Calculated properties

With r2SCAN meta-GGA, we obtain for Li5Sn (P6/mmm, #191) a heat of formation of -0.31 eV per atom.
Calculations on LiLu2NbO6 (Pmn21, #31) with HSE06 hybrid DFT yield a calculated minimum direct band gap of 5.15 eV.
Calculations on Ba2NiRhO6 (P63mc) with r²SCAN+U yield a largest atom-resolved magnetic moment of 1.63 Bohr magnetons, a magnetisation μ0M of 0.00 T and an energy of the lowest non-ferromagnetic order relative to the ferromagnetic state of -30.3 meV per magnetic atom.
With r2SCAN meta-GGA, we obtain for TaRhP (Pnma, #62) a volume of 14.1 Å3/atom.
With DFT (PBE), we obtain for ZrTi2B2O (Cmmm) a net spin moment of 0.00 μB/atom.
With r2SCAN meta-GGA, we obtain for MnFeCo2 (Fm-3m, #225) a mass density of 8.26 g/cc, an energy of cohesion of 4.54 eV per atom and an electronic density of states at the Fermi level N(EF) of 0.394 per eV per atom.
Calculations on Mn2NiBi2 (P63mc, #186) (transition: Curie) with PBE linear response yield a θCW (linear response) of 775 K and a width of the magnon spectrum calculated by linear response of 136 meV.
With optB86b-vdW, we obtain for TlCaF5 (P4/mmm) a heat of formation of -2.74 eV per atom.
With r2SCAN meta-GGA, we obtain for zirconium vanadate (R-3, #148) a mass density of 2.61 g/cc, a formation energy ΔEcp relative to the most competing phases of -41 meV per atom and an energy of cohesion of 6.38 eV per atom. Experimentally, ZrV2O7 (cubic, Pa-3) has a density of 3.0223 g/cm³ (ceramic, 300 K, XRD Rietveld refinement).
Calculations on Lu4Rh7Ge6 (Im-3m, #229) with r2SCAN meta-GGA yield a net spin moment of 0.00 μB/atom.
With DFT (PBE), we obtain for Eu3O3Br2 (P4/nmm, #129) a largest atom-resolved magnetic moment of 6.23 Bohr magnetons, a magnetisation μ0M of 1.24 T, an unsigned degree of spin polarisation at EF of 100 % and an energy of the lowest non-ferromagnetic order relative to the ferromagnetic state of 1 meV per magnetic atom.
Calculations on EuZn2P2 (P-3m1, #164) with r2SCAN meta-GGA yield a volume of 19.7 Å3/atom.
With DD-RSH-CAM with spin-orbit coupling, we obtain for rocksalt silver chloride a calculated DD-RSH-CAM minimum direct gap minus fundamental gap of 1.90 eV.
Calculations on LiSrAs (P-6m2, #187) with r²SCAN+rVV10 yield a volume of 23.9 Å3/atom. As measured, LiSrAs (Pnma) has a volume of 23.13 Å³/atom (295 K, diffraction).
Calculations on Ar2FeScF6 (Fm-3m, #225) with r²SCAN+U yield a volume of 13.4 Å3/atom.
With r²SCAN+U, we obtain for Ba2MnTcO6 (Fm-3m, #225) a mass density of 6.40 g/cc and an electronic density of states at the Fermi level N(EF) of 0.368 per eV per atom.
With r2SCAN meta-GGA, we obtain for LiCo2Sb6 (R-3) a net spin moment of 0.00 μB/atom.
Calculations on rhombohedral lanthanum tungsten nitride with r2SCAN meta-GGA yield a mass density of 9.34 g/cc and an energy of cohesion of 6.47 eV per atom.
With HSE06 hybrid DFT, we obtain for Hf2ON2 (Pnma, #62) a calculated minimum direct band gap of 0.88 eV.
Calculations on Cs2KScF6 (Fm-3m) with r2SCAN meta-GGA yield a mass density of 3.99 g/cc and a formation energy ΔEcp relative to the most competing phases of -42 meV per atom.
Calculations on AlMoO4 (Cmmm, #65) with r²SCAN+U yield a largest atom-resolved magnetic moment of 0.53 Bohr magnetons, a magnetisation μ0M of 0.00 T and an energy of the lowest non-ferromagnetic order relative to the ferromagnetic state of -46.5 meV per magnetic atom.
Calculations on BeSiN2 (P-4m2) with r2SCAN meta-GGA yield a net spin moment of 0.00 μB/atom.
Calculations on NaScS2 (R-3m, #166) with a fit to the RPA's screening (on r²SCAN's bands) yield an inverse screening length of 1.25 Å⁻¹.
Calculations on iron(II) oxide (C2/m, #12) with r²SCAN+U yield a mass density of 5.74 g/cc. Measurements on FeO (wüstite, Fm-3m) find a density of 5.7 g/cm³.